| compound | symmetry | measured | functional | remark | formation energy per atom [eV atom⁻¹] |
|---|---|---|---|---|---|
| Ta4Mo3 | C2/m | - | MACE-MPA-0 (machine-learned potential) | - | -0.17 |
| cubic ordered HfSi0.25Ge0.75 | Pm-3m, cubic | - | MS2 | doubtful: it includes the strain energy of another functional's geometry | -0.58 |
| monoclinic PtNi2Cu3 | Cm, monoclinic | - | MACE-MPA-0 (machine-learned potential) | - | -0.03 |
| monoclinic YRuO4 | P21/c, monoclinic | - | DFT-HSE06 | doubtful: it includes the strain energy of another functional's geometry | -1.96 |
| hexagonal W4C3Si | P63/mmc, hexagonal | - | r2SCAN+SOC | - | 0.24 |
| tetragonal Co3Ag2Cu2 | I4mm, tetragonal | - | MACE-MPA-0 (machine-learned potential) | - | 0.23 |
| monoclinic KAsF6 (potassium hexafluoroarsenate) | C2/m, monoclinic | - | DFT (LDA) | doubtful: it includes the strain energy of another functional's geometry | -2.49 |
| MoW3Pt4 | Fmm2 | - | AM05 | doubtful: it includes the strain energy of another functional's geometry | -0.28 |
| trigonal Pd2Ni2AgIn5 | P3m1, trigonal | - | DFT-HSE06 | doubtful: it includes the strain energy of another functional's geometry | -0.35 |
| tetragonal Ti6CuRhPt4 | I4/mmm, tetragonal | - | DFT-PBEsol | - | -0.75 |
| tetragonal YbCr2Si2 | I4/mmm, tetragonal | - | mBEEF | doubtful: it includes the strain energy of another functional's geometry | -0.09 |
| monoclinic FeCr2Se4 | C2/m, monoclinic | - | DFT-HSE06 | doubtful: it includes the strain energy of another functional's geometry | -0.81 |
| monoclinic V5Ru2 | C2/m, monoclinic | - | r2SCAN+SOC | doubtful: it includes the strain energy of another functional's geometry | -0.36 |
| tetragonal Ti4CoZn3 | P4/mmm, tetragonal | - | PET-OMat-S (machine-learned potential) | - | -0.24 |
| trigonal TiMo2 | P-3m1, trigonal | - | PET-MAD-S 1.6 (machine-learned potential) | - | -0.17 |
| Sc4SbTe4 | C2/m | - | SG4 | doubtful: it includes the strain energy of another functional's geometry | -1.17 |
| orthorhombic As2Se3 (arsenic selenide) | Pnma, orthorhombic | As2Se3 (P21/c): formation enthalpy -86.11 kJ/mol, or -0.1785 eV/atom (powder, 298.15 K, fluorine combustion calorimetry) | DFT-HSE06 | - | -0.10 |
| monoclinic BaAu3TlIn2 | Pm, monoclinic | - | SevenNet-l3i5 (machine-learned potential) | - | -0.44 |
| chalcopyrite zinc tin arsenide | I-42d, tetragonal | formation enthalpy -58.6 kJ/mol, or -0.152 eV/atom | DFT-PBEsol | - | -0.15 |
| rhombohedral Ti2In2N | R-3m, rhombohedral | - | r2SCAN+rVV10 | doubtful: it includes the strain energy of another functional's geometry | -0.98 |
| Cs3Cl2Br | P-3m1 | - | SCAN | doubtful: it includes the strain energy of another functional's geometry | -2.19 |
| SnPbSeTe | C2 | - | DFT (LDA) | doubtful: it includes the strain energy of another functional's geometry | -0.33 |
| trigonal SrCaLaFe3O9 | P3m1, trigonal | - | SCAN | doubtful: it includes the strain energy of another functional's geometry | -2.51 |
| monoclinic Cu2Rh2Al7 | C2/m, monoclinic | - | DFT-r2SCAN | - | -0.54 |
| tetragonal SrRhNiGa2 | I-4m2, tetragonal | - | DFT-HSE06 | doubtful: it includes the strain energy of another functional's geometry | -0.60 |
| tetragonal YRuSi | P4/nmm, tetragonal | - | OFR2 | doubtful: it includes the strain energy of another functional's geometry | -0.83 |
| cubic LiMgPtSb | F-43m, cubic | - | DFT-PBEsol | - | -0.62 |
| orthorhombic ordered Mg0.4Zn0.6S0.2Se0.8 | Imm2, orthorhombic | - | DFT-r2SCAN | - | -1.12 |
| Ba3Rh | Cmcm | - | AM05 | doubtful: it includes the strain energy of another functional's geometry | -0.08 |
| tetragonal LaMnRuP2 | I-4m2, tetragonal | - | DFT (LDA) | doubtful: it includes the strain energy of another functional's geometry | -1.03 |
| hexagonal ordered Zr6IrTe1.5Se0.5 | P-6, hexagonal | - | SOGGA | doubtful: it includes the strain energy of another functional's geometry | -0.78 |
| tetragonal Ta3Mo2Rh | P4/mmm, tetragonal | - | DFT-PBEsol | - | -0.28 |